Computed values

optB88-vdW gives rhombohedral Al4RuPt2 (R3m) (remark: doubtful: the average over energy may be far from the value at the Fermi level itself, and can even change the other way) a D(E) averaged from about 0.2 eV below to about 0.2 eV above EF of 0.550 states/eV per atom. vdW-DF gives orthorhombic NbCs3O4 (Imm2) (ε_biax = +1.5% in the (001) plane, all other strains zero) (remark: doubtful) a hole eff. mass (directional harmonic avg.) of 6.512 mₑ. PBEsol gives Fe5Ge (P4/mmm) (remark: doubtful: it relaxed to a cell whose proportions differ from the given one's by over 8%) a polycrystalline shear wave velocity of 3.166 km/s and a θD from elastic constants of 471.4 K. HSE06 predicts that Ni2AuCuSn4 (P312) has a D(E) averaged from about 0.4 eV below to about 0.4 eV above EF of 0.323 states/eV per atom. BEEF-vdW gives Ta5Al (C2/m) (at 6 GPa) a D(E) averaged from about 0.2 eV below to about 0.2 eV above EF of 0.787 states/eV per atom. PET-MAD-S 1.6 (machine-learned potential) gives ScInCS (P2/m) (remark: without LO-TO splitting) a highest optical phonon frequency at Γ of 601 1/cm. SevenNet-0 (machine-learned potential) gives NbPt6Zn (P4/mmm) a lowest ω_opt(Γ) (< 0 if imaginary) of 62.63 1/cm. PBEsol gives trigonal CoRuAcO6 (P312) a D(E) averaged from about 0.2 eV below to about 0.2 eV above EF of 0.499 states/eV per atom, a spin polarization near the Fermi level of 62.20 % and a largest local spin magnetic moment μ_spin of 1.245 Bohr magnetons. OFR2 predicts that monoclinic Sn2TiTaSe8 (C2/m) has a computed electronic band gap of 0.00 eV. HLE16 predicts that trigonal Mn2GeBr6 (P-31m) (P-31m ordered phase, 67% dissimilar pairs) has a magnetic moment per atom of 1.11 μB/atom. r²SCAN predicts that monoclinic ordered Zr0.5Ti0.5Ge0.5Si1.5 (C2) (uniaxial strain ε = +2.4% along [001]) has a longest Ge bond length in the first coordination shell of 3.421 Å and a mean ε_trans of -0.482 %. PBEsol predicts that trigonal Ni5Ir2Fe3 (P3m1) (keeping the Fe3Co2Ni5 lattice) has a D(E) averaged from about 0.2 eV below to about 0.2 eV above EF of 1.306 states/eV per atom, a spin polarization near the Fermi level of -9.36 % and a largest local spin magnetic moment μ_spin of 2.238 Bohr magnetons. PET-OMAD-S+D3(BJ) (machine-learned potential) gives monoclinic WCa2SeO8 (P2/c) (uniaxial strain ε = +1.5% along [100]) an atomic volume of 12.3 Å³ per atom. r²SCAN gives orthorhombic Ca3GeO (Imma) an atomic volume of 20.9 Å³ per atom. In experiments on Ca3GeO (Pm-3m), the volume is 21.14 Å³/atom (diffraction). rev-vdW-DF2 gives CrPt3Te8 (C2/m) a lattice parameter a of 10.80 Å, a cell length b of 8.074 Å, a lattice constant c of 8.825 Å, a mass per unit volume of 9.041 g/cc, an average distance from each atom to its closest neighbor of 2.705 Å and a conventional unit cell angle β of 127.7 deg. PET-OMat-S (machine-learned potential) predicts that hexagonal PbAlTi4C2 (P-6m2) has a c44 of 83.59 GPa, a ν_VRH of 0.210, a polycrystalline longitudinal sound velocity of 6.303 km/s, a polycrystalline shear wave velocity of 3.817 km/s and a θD from elastic constants of 510.1 K. PBEsol+SOC predicts that tetragonal Pd2NpSi2 (I4/mmm) (remark: doubtful: the average over energy may be far from the value at the Fermi level itself, and can even change the other way) has a D(E) averaged from about 0.4 eV below to about 0.4 eV above EF of 1.382 states/eV per atom. r2SCAN+D3(BJ) gives monoclinic Ag6Ge2O7 (P21) (uniaxial strain ε = +2% along [001]) a computed Eg (direct) of 0.392 eV. SCAN predicts that cubic Si3Sb4 (P-43m) has a D(E) averaged from about 0.2 eV below to about 0.2 eV above EF of 0.124 states/eV per atom. SCAN0 gives monoclinic ordered Mg0.25Hg0.75S (C2/m) (keeping the MgHg3Se4 lattice) a computed Eg (direct) of 2.615 eV. HSE06@PBE predicts that monoclinic ZrAl2BaO6 (P21/c) (biaxially strained by +2.4% in the (001) plane) has a computed electronic band gap of 5.73 eV. r2SCAN+D3(BJ) predicts that monoclinic C14H8S2 (P21/c) (under 4 GPa) has a me* of 1.40 mₑ. r²SCAN gives Cr3Mo3Si2 (R-3) (+1% uniaxial strain along [1-100]) a mean ε_trans of -0.277 %. r²SCAN gives triclinic PdFeSe4 (P-1) an atomic volume of 18.0 Å³ per atom.